Computed values

Compound  Space group  Case  Functional  Remark  Theoretical band-gap energy [eV]  experiment
InAl3BAs5  R3m  shear strain of +2.25% between the [11-20] and [1-100] directions  HSE  -  0.2  -
ordered Sr0.5Ca0.5PbS2  Imma  -  r2SCAN0  -  3.7  -
Mg6TiO8  Fm-3m  +2% [001] uniaxial strain, lateral dimensions fixed  LAK  -  4.4  -
MgGeS3  Pnma  -  AM05  -  0.3  -
RuCoCuAl  P4mm  shear strain of +2.25% between the [001] and [110] directions  HSE  -  0.0  -
La3Al15Zr5O37  Cc  -  HSE  doubtful: the cells may differ in a second way, such as a distortion that only some of them made, so their differences needn't come from the stated change  5.5  -
BeO  P42/mnm  +3% biaxial strain in the (100) plane, other dimensions held  GGA-PBEsol  -  6.5  unstrained BeO (wurtzite, P63mc): band gap = 10.59 eV
K2Al3  I4/mmm  -  GW (G0W0 from PBE)  -  0.6  -
MnFe2  Fmmm  +1.6% (001) biaxial strain, out-of-plane dimension fixed  LDA (VWN)  -  0.0  -
K7In5Sb4O16  P2  -  HSE  -  1.2  -
LuTaSe4  P2/c  at 2 GPa  HSE12s  -  1.1  -
SnZn3Se4  I4/mmm  -  HSE  -  0.0  -
SrPbO3  Imma  in the unit cell of SrPtO3  HSE  -  1.9  unstrained SrPbO3 (Pnma): band gap = 1.76 eV (optical)
N  P-1  -  rev-vdW-DF2  -  6.7  N2 (Pa-3): optical gap = 8.5 eV (film, 6 K, VUV absorption)
fluorite NpO2  -  -  HSE  -  2.7  NpO2 (Fm-3m): band gap = 2.85 eV (film, 295 K, optical absorption)
Se  Pnnm  -  evGW0@r2SCAN  -  2.2  Se (hexagonal tellurium structure): band gap = 1.8 eV (298 K)